Sr2Cu3O4Br2 (I4/mmm): calculated and measured properties

Volume
- calculated, SevenNet-l3i5 (machine-learned potential): 19.07 Å³/atom
- calculated, r2SCAN+U: 18.34 Å³/atom
- calculated, r²SCAN: 18.33 Å³/atom
- calculated, r2SCAN+rVV10: 17.95 Å³/atom
- calculated, PBEsol: 18.03 Å³/atom
- calculated, MACE-MPA-0 (machine-learned potential): 19.17 Å³/atom
- calculated, PBE: 19.13 Å³/atom
- lab: 18.22 Å³/atom (diffraction)

Lattice constant a
- calculated, PBEsol: 5.449 Å
- lab: 5.489 Å (diffraction)

Lattice constant c
- calculated, PBEsol: 13.36 Å
- lab: 13.306 Å (diffraction)